Calculated properties

Task: estimate the HSE result for Bi2Se3 [P321].
Answer: calculated least direct gap 0.91 eV
In the lab, Bi2Se3 (quintuple-layer structure, R-3m) shows a band gap of 0.3 eV (ARPES).

Task: estimate the HSE result for MoBiSrLiO6 [P21].
Answer: calculated least direct gap 3.63 eV and calculated band gap with spin-orbit coupling 3.34 eV

Q: What does HSE give for SnRa3Si3Se [C2/m]?
A: The calculated least direct gap is 0.97 eV and the calculated band gap with spin-orbit coupling is 0.97 eV.

Task: estimate the HSE06+D3 result for Cu3LiI4 [Pnma].
Answer: calculated least direct gap 3.20 eV, calculated band gap with spin-orbit coupling 2.98 eV, density 5.44 g/cm³ and energy above competing phases 36 meV/atom

Task: estimate the HSE result for ZnGeN2 [P-4m2].
Answer: calculated least direct gap 2.51 eV, calculated band gap with spin-orbit coupling 2.51 eV, density 6.11 g/cm³ and energy above competing phases 55 meV/atom
When ZnGeN2 (Pna21) is measured, the band gap is 3.2 eV. When ZnGeN2 (orthorhombic, Pna21) is measured, the band gap is 3.3 eV (direct).

Task: estimate the HSEsol result for Cd2Zn4N3H6F9 [Pmn21].
Answer: calculated least direct gap 4.58 eV, calculated band gap with spin-orbit coupling 4.58 eV, density 4.04 g/cm³ and energy above competing phases 29 meV/atom

Task: estimate the HSE result for Ru3Sr2O8 [C2/m].
Answer: calculated least direct gap 2.01 eV

Q: What does HSE give for Sc3LuGd4O12 [P-1]?
A: The calculated least direct gap is 5.47 eV and the calculated band gap with spin-orbit coupling is 5.40 eV.

Task: estimate the HSE result for WLaB4 [Pbam].
Answer: calculated least direct gap 0.50 eV

Q: What does HSE give for Zn4SeS3 [R3m]?
A: The calculated least direct gap is 2.64 eV, the calculated band gap with spin-orbit coupling is 2.51 eV, the density is 4.37 g/cm³ and the energy above competing phases is 10 meV/atom.

Task: estimate the HSE result for Nb2MgO4 [Cc].
Answer: calculated least direct gap 2.35 eV and calculated band gap with spin-orbit coupling 2.16 eV

Task: estimate the HSE result for ScP2O2N3 [P21/c].
Answer: calculated least direct gap 4.78 eV

Task: estimate the HSE result for Nb2Cd4O9 [P-3c1].
Answer: calculated least direct gap 3.87 eV and calculated band gap with spin-orbit coupling 3.86 eV

Task: estimate the HSE result for In4Ga2O9 [Cmcm].
Answer: calculated least direct gap 3.05 eV, calculated band gap with spin-orbit coupling 2.98 eV, density 6.82 g/cm³ and energy above competing phases 26 meV/atom

Q: What does HSE06+D3 give for Bi2O8Se2 [P-1]?
A: The calculated least direct gap is 4.53 eV, the calculated band gap with spin-orbit coupling is 4.07 eV, the density is 6.63 g/cm³ and the energy above competing phases is 25 meV/atom.

Task: estimate the HSE result for γ-WO3.
Answer: calculated least direct gap 2.93 eV
In the lab, it shows a smallest direct gap of 3.5 eV (direct optical gap, photoelectrochemical).

Task: estimate the HSE result for LiSrAlN2 [P21/c].
Answer: calculated least direct gap 3.54 eV

Q: What does HSE give for In2Al4AsP5 [Cm]?
A: The calculated least direct gap is 2.57 eV.

Q: What does HSE give for TaMgSrN3 [Cmcm]?
A: The calculated least direct gap is 2.39 eV.

Q: What does HSE give for La2TaO6H [P21/c]?
A: The calculated least direct gap is 5.69 eV, the calculated band gap with spin-orbit coupling is 5.68 eV, the density is 7.51 g/cm³ and the energy above competing phases is -1 meV/atom.

Task: estimate the HSE result for RaGe2O5 [P-1].
Answer: calculated least direct gap 4.65 eV, calculated band gap with spin-orbit coupling 4.53 eV, density 6.61 g/cm³ and energy above competing phases 95 meV/atom

Q: What does HSE give for MgC2O4 [P21/c]?
A: The calculated least direct gap is 5.30 eV.

Q: What does HSE give for TeO2 [Pbcn]?
A: The calculated least direct gap is 3.75 eV.
In the lab, TeO2 (alpha-TeO2 (paratellurite), P41212) shows a smallest direct gap of 3.79 eV (powder, diffuse reflectance spectroscopy).

Q: What does HSE give for Zr4NbMo12SbO48 [P31m]?
A: The calculated least direct gap is 2.61 eV and the calculated band gap with spin-orbit coupling is 2.58 eV.

Task: estimate the HSE result for Ga2Li3N3 [P3m1].
Answer: calculated least direct gap 2.46 eV, calculated band gap with spin-orbit coupling 2.45 eV, density 4.24 g/cm³ and energy above competing phases 79 meV/atom

Q: What does HSE give for AuSbTeO6 [C2]?
A: The calculated least direct gap is 2.09 eV.

Q: What does HSE give for Al3MgAs3Te [Pmc21]?
A: The calculated least direct gap is 2.30 eV.

Task: estimate the HSE result for GaInTe2 [Pnnm].
Answer: calculated least direct gap 1.41 eV, calculated band gap with spin-orbit coupling 1.26 eV, density 5.06 g/cm³ and energy above competing phases 15 meV/atom

Task: estimate the HSE result for TaAlRbO3F3 [I212121].
Answer: calculated least direct gap 6.10 eV

Task: estimate the HSE result for Ca4GeSiO8 [P21/m].
Answer: calculated least direct gap 5.78 eV

Task: estimate the HSE result for YSF [P213].
Answer: calculated least direct gap 5.32 eV and calculated band gap with spin-orbit coupling 5.05 eV

Task: estimate the HSE result for Li4GeSiO6 [Pmn21].
Answer: calculated least direct gap 6.44 eV and calculated band gap with spin-orbit coupling 6.24 eV